With DFT (PBEsol), we obtain for the In<sub>2</sub>Ga<sub>2</sub>AlP<sub>5</sub>(010) surface (Cm) (5.9 Å thick film) a mean NN distance of 2.375 Å, a film thickness t from the outermost nuclear positions of 4.591 Å and a shortest interatomic distance of 2.309 Å. Calculations on N replacing O (N<sub>O</sub>) in rutile-type RuO<sub>2</sub> (1 of 16 replaced) with DFT (PBE) yield a density of states N(E) averaged over approximately E<sub>F</sub> ± 0.4 eV of 0.631 states/eV per atom. With DFT (PBE), we obtain for Ag replacing Au (Ag<sub>Au</sub>) (next to 8 Cu and 4 Pd) in PdAu<sub>2</sub>Cu<sub>5</sub> (P4/mmm) (1 of 8 replaced) a density of states N(E) averaged over approximately E<sub>F</sub> ± 0.4 eV of 0.292 states/eV per atom. With r²SCAN+rVV10, we obtain for As substituting for S (site 1 of 2) in SnSTe (P3m1) (1 in 8) a density of states N(E) averaged over approximately E<sub>F</sub> ± 0.4 eV of 0.344 states/eV per atom. Calculations on the MoAlB MAB phase(001) surface (7.7 Å thick film) with PET-OMAD-S (machine-learned potential) yield a γ<sub>surf</sub> of 2.83 J m-2. With r²SCAN+D3(BJ), we obtain for a sheet of alpha-SnO (P4/nmm) (layer count 4) a cleaving energy of 0.51 J m-2. With DFT (LDA), we obtain for the (001) surface of rock-salt TiN (Fm-3m) (10.4 Å film) an electron work function of 3.22 eV. When TiN (Fm-3m) is measured, the work function is 4.7 eV. Calculations on a sheet of W<sub>2</sub>MoS<sub>3</sub>Se<sub>3</sub> (Cm) (1-layer-thick film) with PBE+D3(BJ) (remark: doubtful) yield an electron affinity χ of 3.86 eV. With DFT (LDA), we obtain for β-Si<sub>3</sub>N<sub>4</sub> (remark: doubtful: it includes the strain energy of another functional's geometry) a heat of formation of -1.48 eV per atom. In experiments on it, the formation enthalpy is -828 kJ/mol (powder, 298.15 K, fluorine combustion calorimetry). Calculations on the AlCu(11-20) surface (P-6m2) (5.5 Å thick film) with DFT (PBEsol) yield an electron work function of 4.14 eV. With DFT (LDA), we obtain for a sheet of Hf<sub>2</sub>TaS<sub>2</sub>Se<sub>4</sub> (Cm) (1-layer-thick film) a density of states N(E) averaged over approximately E<sub>F</sub> ± 0.2 eV of 0.319 states/eV per atom. With WC, we obtain for a sheet of CuNi<sub>2</sub>I<sub>6</sub> (C2/m) (1-layer-thick film) (remark: not the ground state) a density of states at the Fermi energy of 0.633 states/eV per atom, a spin polarisation in the vicinity of the Fermi level of 47.35 % and a maximum spin magnetic moment on a single atom of 1.134 Bohr magnetons.